Simulation summary

crystal & symmetry & theory & volume [Å³/atom] & lab value \\
\hline
BFLiO4P & P21 & DFT (r2SCAN) & 10.9 & - \\
BeCdS2 & F-43m & DFT (r2SCAN) & 19.8 & - \\
Eu2Pb & Pnma & DFT (r2SCAN) & 34.1 & volume 35.52 Å³/atom (diffraction) \\
Bi2Te3 & R-3m & DFT (PBE) & 36.9 & volume 33.87 Å³/atom (diffraction) \\
LiTlCoS2 & Imma & DFT (r2SCAN) & 20.4 & - \\
Al2BaTe4 & I422 & r²SCAN+rVV10 & 35.1 & Al2BaTe4 (P4/nbm): volume 34.77 Å³/atom (diffraction) \\
O3PbPd & Fd-3m & DFT (PBEsol) & 13.4 & - \\
Dy2S2Se & Immm & r²SCAN+rVV10 & 27.1 & - \\